gurimite (barium orthovanadate), substitutional Y on the vanadium site (Y_V), 1 in 4 by r²SCAN+rVV10 => theoretical largest spacing between adjacent energy levels near the Fermi level 3.536 eV, theoretical energy gap between occupied and unoccupied states 3.536 eV [experiment: undoped Ba3V2O8 (R-3m): band gap = 3.8 eV (powder, diffuse reflectance)]
Zn7CdSeTe7 (Pm), neutral Te-site vacancy (V_Te) (site 3 of 7), 32-atom cell by HSE06 hybrid DFT => theoretical largest spacing between adjacent energy levels near the Fermi level 1.864 eV, theoretical energy gap between occupied and unoccupied states 1.864 eV
Ca4AsBiO (I4mm), substitutional H on the O site (H_O), 1 in 5 by optPBE-vdW => theoretical largest spacing between adjacent energy levels near the Fermi level 1.113 eV, theoretical energy gap between occupied and unoccupied states 0.000 eV
tetragonal LaVO4 (I41/amd) by r²SCAN0 => theoretical largest spacing between adjacent energy levels near the Fermi level 5.748 eV, theoretical energy gap between occupied and unoccupied states 5.748 eV [experiment: LaVO4 (monoclinic monazite, P21/c): band gap = 3.4 eV (powder, 300 K, diffuse reflectance)]
Cd3MgSeTe3 (R3m) by GGA-PBEsol => theoretical largest spacing between adjacent energy levels near the Fermi level 0.769 eV, theoretical energy gap between occupied and unoccupied states 0.769 eV
Ga4Al3N7 (R3m) by HSE06 hybrid DFT => theoretical largest spacing between adjacent energy levels near the Fermi level 3.582 eV, theoretical energy gap between occupied and unoccupied states 3.582 eV
Al3CrZn2O8 (R-3m) by HSE06 hybrid DFT => theoretical largest spacing between adjacent energy levels near the Fermi level 5.190 eV, theoretical energy gap between occupied and unoccupied states 5.190 eV, largest local magnetic moment (spin contribution) 2.617 μ_B
RhCs2F4Cl2 (I4/mmm) by r²SCAN+D3(BJ) => theoretical largest spacing between adjacent energy levels near the Fermi level 1.391 eV, theoretical energy gap between occupied and unoccupied states 0.445 eV
VSnInBr6 (P312), substitutional Cl on the Br site (Cl_Br), 1 in 18 by GGA-PBEsol => theoretical largest spacing between adjacent energy levels near the Fermi level 0.900 eV, theoretical energy gap between occupied and unoccupied states 0.000 eV
stannite Cu2CdSnS4 (I-42m), Ag substituting for Cu, 1 in 8 by r2SCAN meta-GGA => theoretical largest spacing between adjacent energy levels near the Fermi level 0.454 eV, theoretical energy gap between occupied and unoccupied states 0.332 eV [experiment: undoped Cu2CdSnS4 (tetragonal, I-42m): band gap = 1.4 eV]
Hg9Cd3Mg3PTe14 (Cm) by HSE06 hybrid DFT => theoretical largest spacing between adjacent energy levels near the Fermi level 0.564 eV, theoretical energy gap between occupied and unoccupied states 0.000 eV
Pb2KRbAs2 (P3m1) by HLE17 => theoretical largest spacing between adjacent energy levels near the Fermi level 0.646 eV, theoretical energy gap between occupied and unoccupied states 0.646 eV
ZnK2Te2 (C2/c) by DD-r²SCANH => theoretical largest spacing between adjacent energy levels near the Fermi level 3.601 eV, theoretical energy gap between occupied and unoccupied states 3.601 eV [experiment: ZnK2Te2 (Ibam): band gap = 3.0 eV (powder, optical)]
Ag2ZnSiO4 (Pc) by M06-HF => theoretical largest spacing between adjacent energy levels near the Fermi level 10.02 eV, theoretical energy gap between occupied and unoccupied states 10.02 eV
SrTiO3 (Imma), N substituting for O (5-fold site), 16.7% N by r²SCAN0 (remark: doubtful: the run may have ended in a false, metastable or unconverged electronic or spin state) => theoretical largest spacing between adjacent energy levels near the Fermi level 0.750 eV, theoretical energy gap between occupied and unoccupied states 0.000 eV, largest local magnetic moment (spin contribution) 0.800 μ_B [experiment: undoped SrTiO3 (Pm-3m): band gap = 3.2 eV (bulk)]
Tl2ZrSe3 (P21/m), neutral Zr vacancy, 24-atom cell by HSE06 hybrid DFT => theoretical largest spacing between adjacent energy levels near the Fermi level 0.578 eV, theoretical energy gap between occupied and unoccupied states 0.578 eV
AlGa2PSb2 (P1), neutral Al-on-Ga antisite (Al_Ga) (site 3 of 4), 36-atom cell by HSE06 hybrid DFT => theoretical largest spacing between adjacent energy levels near the Fermi level 0.971 eV, theoretical energy gap between occupied and unoccupied states 0.971 eV
AlGa4Sb5 (I-4m2), substitutional Ge on the Sb site (Ge_Sb) (site 1 of 3), 1 in 15 by GGA-PBEsol => theoretical largest spacing between adjacent energy levels near the Fermi level 0.255 eV, theoretical energy gap between occupied and unoccupied states 0.000 eV [experiment: Al0.2Ga0.8Sb (alloy, F-43m): band gap = 0.94 eV (300 K, cast ingot, p-type 8.6e17 to 2.8e18 cm-3, optical)]
NbNaK2O4 (I-4), substitutional Sr on the K site (Sr_K) (site 2 of 2), 1 in 10 by optB88-vdW => theoretical largest spacing between adjacent energy levels near the Fermi level 3.720 eV, theoretical energy gap between occupied and unoccupied states 0.000 eV
B3 aluminum arsenide, substitutional Pb on the Al site (Pb_Al), 1 in 27 by mTASK (remark: doubtful: the moment doesn't fit the electron count, so bands are partly filled on this k-mesh) => theoretical largest spacing between adjacent energy levels near the Fermi level 1.151 eV, theoretical energy gap between occupied and unoccupied states 0.000 eV [experiment: undoped AlAs (zincblende, F-43m): band gap = 2.23 eV (0 K)]
NbCu3S3Se (R3m) by HSE06 hybrid DFT => theoretical largest spacing between adjacent energy levels near the Fermi level 2.529 eV, theoretical energy gap between occupied and unoccupied states 2.529 eV
rubidium chlorochromate (P2_1/c), neutral interstitial O (O_i), 24-atom cell by GW (G0W0 from r²SCAN) => theoretical largest spacing between adjacent energy levels near the Fermi level 5.617 eV, theoretical energy gap between occupied and unoccupied states 5.617 eV
calcium orthovanadate (C2/m) by B3LYP => theoretical largest spacing between adjacent energy levels near the Fermi level 5.465 eV, theoretical energy gap between occupied and unoccupied states 5.465 eV [experiment: Ca3V2O8 (R3c): optical gap = 3.5 eV (fundamental absorption boundary, optical absorption)]
CsLiHgTe2 (I-4m2) by r²SCAN+rVV10 => theoretical largest spacing between adjacent energy levels near the Fermi level 1.129 eV, theoretical energy gap between occupied and unoccupied states 1.129 eV